{"compound": "orthorhombic PtCoW2", "space_group": "Pmm2", "method": "EAM (force field)", "average volume per atom [Å³/atom]": 15}
{"compound": "AlInGa2O6", "space_group": "Cm", "method": "MACE-MPA-0 (machine-learned potential)", "average volume per atom [Å³/atom]": 12}
{"compound": "orthorhombic V2O5", "space_group": "Pmm2", "method": "PET-OMat-S (machine-learned potential)", "average volume per atom [Å³/atom]": 11, "expt.": "V2O5 (Pmmn): volume = 12.91 Å³/atom (diffraction)"}
{"compound": "HfMoTiN3", "space_group": "Imm2", "method": "DFT-PBEsol", "average volume per atom [Å³/atom]": 10}
{"compound": "trigonal AlScYN3", "space_group": "P3m1", "method": "DFT-PBEsol", "average volume per atom [Å³/atom]": 11}
{"compound": "VAlO3", "space_group": "R-3", "method": "DFT-PBEsol", "average volume per atom [Å³/atom]": 9}
{"compound": "Pb2HfZrO6", "space_group": "Pmm2", "method": "DFT-PBEsol", "average volume per atom [Å³/atom]": 14}
{"compound": "fcc Ta", "method": "EAM (force field)", "average volume per atom [Å³/atom]": 18, "expt.": "Ta (P-421m): volume = 18.41 Å³/atom (diffraction)"}
{"compound": "trigonal Cd2AsI", "space_group": "P3m1", "method": "revPBE+D3", "average volume per atom [Å³/atom]": 34}
{"compound": "tetragonal Ni12FeMn3", "space_group": "P4/mmm", "system": "biaxial ε∥ = +1.5%, (001) plane", "method": "DFT (LDA)", "average volume per atom [Å³/atom]": 10}
{"compound": "wurtzite MgSe", "method": "LAK", "average volume per atom [Å³/atom]": 27}
{"compound": "PbZn3Se2Te2", "space_group": "Pm", "method": "MACE-MPA-0 (machine-learned potential)", "average volume per atom [Å³/atom]": 30}
{"compound": "rhombohedral In2TeSe", "space_group": "R3m", "method": "PET-OMAD-S+D3(BJ) (machine-learned potential)", "average volume per atom [Å³/atom]": 30}
{"compound": "orthorhombic Cd4PTe2Br", "space_group": "Pmm2", "method": "DFT-PBE", "average volume per atom [Å³/atom]": 34}
{"compound": "trigonal Mo2W2TaC5", "space_group": "P3m1", "system": "at 3 gigapascals", "method": "PET-OMat-S (machine-learned potential)", "average volume per atom [Å³/atom]": 11}
{"compound": "face-centered cubic Pt", "method": "CHGNet 0.3.0 (machine-learned potential)", "average volume per atom [Å³/atom]": 16, "expt.": "volume = 15.08 Å³/atom (diffraction)"}